Computed values

Measurements on TiS (R-3m) find a volume of 14.86 Å³/atom (diffraction). titanium monosulfide [P-6m2] was studied in LDA, where its atomic volume equals 14.0 Å3/atom.